First-principles data

crystal & space group & experiment & theory & average volume per atom [Å^3/atom] \\
\hline
tetragonal V₅Si₃ & I4/mcm & volume = 13.21 Å³/atom (diffraction) & SCAN & 12.8 \\